First-principles data

| Formula | Symmetry | System | Functional | Result | lab value |
|---|---|---|---|---|---|
| EuFe2P2 | I4/mmm | - | HSEsol | calculated band gap 0.00 eV | band gap = 0 eV (metallic, no gap) |
| trigonal KGeO₆I | No. 149 | (11-20)-oriented surface, film thickness 10.1 Å | MACE-MPA-0 (machine-learned potential) | surface energy 0.73 J/m² | - |